DFT results

Crystal & Symmetry & measured & Method & Formation energy [eV per atom] \\
\hline
Sc(AsF6)F2 & P21/c & - & r2SCAN+rVV10 & -3.06 \\
FeLaSiH & #123 & - & r2SCAN meta-GGA & -0.59 \\
SnFe₄La₂Ge₃ & #38 & - & DFT (PBEsol) & -0.41 \\
NbAuSbTe₄ & #9 & - & r2SCAN+rVV10 & -0.22 \\
TiCrZnSe₃S & #76 & - & HSE06+D3 & -1.14 \\
NiBaTe₃ & #11 & - & r2SCAN+rVV10 & -0.91 \\
GaAuSiO₅ & #12 & - & r2SCAN meta-GGA & -1.75 \\
YBiFeMoO7 & Cc & - & r2SCAN+rVV10 & -2.28 \\
Cu₂Y₂O₅ & #141 & Cu2Y2O5 (Pna21): formation enthalpy = -2210 kJ/mol (powder, 298.15 K) & r2SCAN meta-GGA & -2.22 \\
Al₂Si & #74 & - & r2SCAN meta-GGA & 0.03 \\
Au₅Ti₃Sr & #12 & - & r2SCAN meta-GGA & -0.49 \\
GaCo₆Ge & #187 & - & r2SCAN meta-GGA & 0.02 \\
MgSr₃GeP₄ & #5 & - & r2SCAN meta-GGA & -1.02 \\
VSnGa₂O₄ & #11 & - & r2SCAN+U+rVV10 & -1.84 \\
Cs₅Ge₂TeS₆ & #2 & - & r2SCAN meta-GGA & -1.13 \\
ZrRh₂S₅ & #2 & - & r2SCAN+rVV10 & -0.98 \\